DFT results

At the RPBE level, GeSi (space group P-3m1) shows a mean atomic volume of 22.6 Å^3/atom.
At the r²SCAN level, AgAsBa (space group P63/mmc) shows a theoretical smallest direct gap of 0.244 eV.
At the LAK level, PbS2Zn (space group R-3m) shows a mean atomic volume of 22.0 Å^3/atom.
According to revTPSS, AuCrO2 (space group C2/m) has a magnetization M of 0.00 μB/atom.
According to PET-OMAD-S (machine-learned potential), BiF3 (space group Pnma) (-4.5% biaxial strain in the (001) plane) has a mean atomic volume of 14.0 Å^3/atom. In experiments on unstrained BiF3 (Fm-3m), the volume is 12.10 Å³/atom (295 K, diffraction).
According to PET-OMAD-S+D3(BJ) (machine-learned potential), W2Mo2S7Se (space group Pm) (remark: without LO-TO splitting) has a highest Γ-point phonon frequency of 453 cm-1.
According to SevenNet-l3i5 (machine-learned potential), C2SiSn (space group R3m) has a mean atomic volume of 13.2 Å^3/atom.
According to LDA, AlNbRu2 (space group P4/mmm) (+1.2% uniaxial strain parallel to [100]) has a DOS near EF (about ±0.2 eV) of 0.320 states/eV per atom.
According to MACE-MPA-0 (machine-learned potential), Al8Bi3P2Sb3 (space group P3m1) has an E_form of -0.11 eV per atom.
At the PBEsol level, Hf2O8TiZr (space group I-42m) shows an E_form of -3.49 eV per atom.
According to PBE, ZnGeN2 (space group P21/c) (+1% uniaxial strain along [100]) has a theoretical smallest direct gap of 1.471 eV. Experiment gives unstrained ZnGeN2 (Pna21) a band gap of 3.4 eV (photoluminescence).
At the LDA level, AlGaSb2 (space group R3m) (+2% biaxial strain in (0001), no Poisson relaxation) shows an energy relative to the unstrained structure of 9.350 meV/atom and an avg. in-plane stress (+ = tension) of 2.531 GPa.
At the mBJ level, 15R-carborundum (-0.5% equibiaxial strain in (0001)) shows a me* of 0.39 m₀. In experiments on unstrained SiC (15R, R3m), the electron mass is 1 m_e.
According to WC, CaO2TeTi (space group P4/mmm) has a theoretical smallest direct gap of 0.820 eV.
At the PBEsol level, AlC2V (space group P3m1) (-2% uniaxial strain parallel to [0001]) shows a maximum atom-resolved spin moment of 0.306 Bohr magnetons, an energy relative to the unstrained structure of 3.426 meV/atom and a uniaxial stress (+ tensile, − compressive) of -5.299 GPa.
At the PET-MAD-S 1.6 (machine-learned potential) level, Al3PAs2 (space group Imm2) shows a G_Hill of 42.32 GPa, an isotropic Young's modulus in the Voigt–Reuss–Hill (VRH) scheme of 106.0 GPa, a Poisson's ratio (Voigt–Reuss–Hill average) of 0.252, an empirically predicted hardness HV of 6.390 GPa, a vL (polycrystal) of 6.239 km s⁻¹ and a polycrystalline shear wave velocity of 3.593 km s⁻¹.